Within r²SCAN+D3(BJ)-ATM, AlPOTeSe2 (P1) (remark: without LO-TO splitting) is found to have a top zone-centre optical mode of 958 cm-1.

RbSnGaF6 (P1) (on the lattice of RbSnAlF6) was studied in DFT-r2SCAN (remark: doubtful; without LO-TO splitting), where its top zone-centre optical mode equals 575 cm-1.

Within DFT-HSE06, Cs4SiGeS6 (Cm) (remark: without LO-TO splitting) is found to have a top zone-centre optical mode of 584 cm-1.

Within DFT-PBEsol, Ga2Al2BAs5 (R3m) (ε_biax = +1.5% in the (10-10) plane) (remark: without LO-TO splitting) is found to have a top zone-centre optical mode of 609 cm-1.

Within HISS, NaZr2AsTe2 (R-3m) (remark: without LO-TO splitting) is found to have a top zone-centre optical mode of 261 cm-1.

Within optPBE-vdW, Ta2VRh (P4/mmm) (remark: without LO-TO splitting) is found to have a top zone-centre optical mode of 274 cm-1.

Within r²SCAN+rVV10, FeC2N2S2 (C2/m) (remark: not the ground state; without LO-TO splitting) is found to have a top zone-centre optical mode of 2154 cm-1.

Nb2O2IBr3 (P1) (+1% axial strain in the [010] direction) was studied in rVV10 (remark: without LO-TO splitting), where its top zone-centre optical mode equals 426 cm-1.

Within PET-OMat-S+D3(BJ) (machine-learned potential), β-GaSe (P6_3/mmc) (-1.5% axial strain in the [1-100] direction) (remark: without LO-TO splitting) is found to have a top zone-centre optical mode of 303 cm-1. In the lab, unstrained GaSe (hexagonal layered (beta), P63/mmc) shows a highest zone-centre phonon of 306.4 cm⁻¹ (single crystal, Raman scattering).

Within Stillinger-Weber (force field), ordered ZnS0.6Te0.4 (C2) (+3% axial strain in the [010] direction) (remark: without LO-TO splitting) is found to have a top zone-centre optical mode of 436 cm-1.

Sn5Pb4Si (R3m) was studied in MACE-MPA-0 (machine-learned potential) (remark: without LO-TO splitting), where its top zone-centre optical mode equals 269 cm-1.

Within vdW-DF2, ordered InP0.4As0.6 (I-4m2) (remark: without LO-TO splitting) is found to have a top zone-centre optical mode of 272 cm-1.

Hg5Sn3Se8 (R-3m) was studied in DFT-r2SCAN (remark: without LO-TO splitting), where its top zone-centre optical mode equals 150 cm-1.

InPO4 (F-43m) was studied in DFT-r2SCAN (remark: without LO-TO splitting), where its top zone-centre optical mode equals 1139 cm-1.

Within DFT-PBEsol, ordered Hg0.5Zn0.5Se (Pmc2_1) (same cell size and shape as HgCdSe2) (remark: without LO-TO splitting) is found to have a top zone-centre optical mode of 175 cm-1.

Mg2Ta2Ti (I4/mmm) was studied in DFT-PBEsol (remark: without LO-TO splitting), where its top zone-centre optical mode equals 250 cm-1.

Within PET-OMat-S (machine-learned potential), Mg4PdTl (I422) (remark: without LO-TO splitting) is found to have a top zone-centre optical mode of 243 cm-1.

Within PET-MAD-S 1.6 (machine-learned potential), Ca3SiO (Imma) (-2.4% axial strain in the [010] direction) (remark: without LO-TO splitting) is found to have a top zone-centre optical mode of 438 cm-1.

Mg2CdSc6In3 (C2/m) (ε_biax = +2.4% in the (100) plane) was studied in DFT-HSE06 (remark: without LO-TO splitting), where its top zone-centre optical mode equals 282 cm-1.

Within DFT-r2SCAN, In2Ga2Sb3As (P3m1) (-1.5% biaxial strain in the (0001) plane) (remark: without LO-TO splitting) is found to have a top zone-centre optical mode of 220 cm-1.

Within DFT-PBEsol, BaAuIn3 (I4mm) (+2% biaxial (110) strain at constant perpendicular cell length) (remark: without LO-TO splitting) is found to have a top zone-centre optical mode of 138 cm-1.

Within DFT-HSE06, Hf3MnO (Pm-3m) (remark: without LO-TO splitting) is found to have a top zone-centre optical mode of 504 cm-1.

Within DFT-r2SCAN, LuCuSi (P6_3mc) (remark: without LO-TO splitting) is found to have a top zone-centre optical mode of 331 cm-1.

VRh3 (Pm-3m) was studied in PET-MAD-S 1.6 (machine-learned potential) (remark: without LO-TO splitting), where its top zone-centre optical mode equals 236 cm-1.